Simulation summary

- ordered Ta<sub>0.75</sub>Nb<sub>0.25</sub> [No. 225]: PBE volume per atom 18.2 A^3/atom
- SnGe [P3m1]: PBEsol volume per atom 28.6 A^3/atom
- Pt<sub>4</sub>Ge<sub>3</sub> [No. 12]: PBE volume per atom 17.6 A^3/atom
- Gd<sub>6</sub>Tl<sub>23</sub>B [No. 225]: PBE+U volume per atom 30.5 A^3/atom
- TlGaTi<sub>2</sub>S<sub>6</sub> [No. 25], -1.6% biaxial strain in the (001) plane: PBEsol (remark: doubtful) volume per atom 23.5 A^3/atom
- Mg<sub>3</sub>Cd<sub>4</sub>SeTe<sub>6</sub> [No. 8]: PET-MAD-S 1.6 (machine-learned potential) volume per atom 33.5 A^3/atom
- MnI<sub>2</sub> [No. 12], +1.6% uniaxial strain along [010]: rev-vdW-DF2 volume per atom 32.9 A^3/atom
- ZnGeN2 [R3m]: SevenNet-l3i5 (machine-learned potential) volume per atom 11.9 A^3/atom; vs experimental value: ZnGeN2 (Pna21): volume = 11.40 Å³/atom (diffraction)
- Zr4Ti3N7 [C2/m], -1% biaxial strain in the (001) plane: MACE-MPA-0 (machine-learned potential) volume per atom 11.0 A^3/atom
- In6BP5As2 [I4mm]: PBEsol volume per atom 20.4 A^3/atom
- ordered Mg<sub>0.5</sub>Zn<sub>0.5</sub>O [No. 8], +2% biaxial strain in the (010) plane: LDA volume per atom 11.9 A^3/atom
- YScN<sub>2</sub> [No. 141]: PET-OMat-S (machine-learned potential) volume per atom 13.2 A^3/atom
- LaCrGe<sub>3</sub> [No. 194], spins alternating (0001) planes: PBE volume per atom 19.5 A^3/atom; vs experimental value: LaCrGe3 (P63/mmc): volume = 19.20 Å³/atom (295 K, diffraction)
- In<sub>4</sub>As<sub>3</sub>N [No. 215]: LDA volume per atom 24.0 A^3/atom
- Ti<sub>4</sub>O<sub>7</sub>Te [No. 25]: MACE-MPA-0 (machine-learned potential) volume per atom 14.1 A^3/atom
- PtPdSi [No. 216]: PBE volume per atom 15.7 A^3/atom
- Al<sub>4</sub>Sb<sub>3</sub>Bi [No. 115]: PBE volume per atom 31.0 A^3/atom
- PtNi2 [P-3m1]: SevenNet-l3i5 (machine-learned potential) volume per atom 13.0 A^3/atom
- Cs<sub>2</sub>SnBr<sub>2</sub>I<sub>4</sub> [No. 44], -0.8% uniaxial strain along [001]: PBE volume per atom 45.9 A^3/atom
- Pt8In2P [P4/mmm]: PET-OMAD-S (machine-learned potential) volume per atom 15.7 A^3/atom
- CuAlTi2O6 [R3], +1.2% biaxial strain in the (0001) plane: MACE-MPA-0 (machine-learned potential) volume per atom 10.3 A^3/atom
- MnCoAs [No. 25]: PBEsol volume per atom 12.4 A^3/atom
- NbMoN<sub>2</sub> [No. 164], at 10 GPa: SCAN volume per atom 10.1 A^3/atom
- RbAsF<sub>6</sub> [No. 148]: PBEsol volume per atom 15.4 A^3/atom
- hcp Ag [P63/mmc]: SCC-DFTB (tight binding) volume per atom 19.3 A^3/atom; vs experimental value: volume = 17.81 Å³/atom (diffraction)
- TlGaPAs [No. 160]: LDA volume per atom 24.7 A^3/atom
- CsAuTe [No. 51], -3.6% biaxial strain in the (001) plane: PET-OMat-S+D3(BJ) (machine-learned potential) volume per atom 38.0 A^3/atom; vs experimental value: unstrained CsAuTe (Pmma): volume = 39.55 Å³/atom (diffraction)
- CrCS [No. 31], +1.6% biaxial strain in the (001) plane: SCAN volume per atom 11.5 A^3/atom
- MgZn<sub>2</sub>Se<sub>3</sub> [No. 44]: PBEsol volume per atom 23.6 A^3/atom
- ordered Mg<sub>0.75</sub>Zn<sub>0.25</sub>O [No. 65], -3% biaxial strain in the (001) plane: PBEsol volume per atom 9.0 A^3/atom
- Na<sub>2</sub>S [No. 194]: PBE+D4 volume per atom 20.2 A^3/atom; vs experimental value: Na2S (Fm-3m): volume = 23.39 Å³/atom (diffraction)
- rutile SnO<sub>2</sub> [No. 136], +1.5% uniaxial strain along [001]: LDA volume per atom 12.2 A^3/atom; vs experimental value: unstrained SnO2 (P42/mnm): volume = 11.91 Å³/atom (diffraction)